DFT results

Task: estimate the MACE-MPA-0 (machine-learned potential) result for the neutral Pd$_\text{i}$ defect in PdRb$_{2}$F$_{2}$Cl$_{2}$ (space group Cmmm, orthorhombic) (28-atom simulation cell, with respect to the elemental phases).
Answer: ΔE$_{f}$ 1.7 eV

In experiments on Ta2Ba4O9 (P63/m), a = 6.189, c = 16.128 Å (diffraction).
Task: estimate the DFT-r2SCAN result for Ta$_{2}$Ba$_{4}$O$_{9}$ (space group P6$_{3}$/m, hexagonal).
Answer: unit cell dimension a 6.099 Å and c 16.52 Å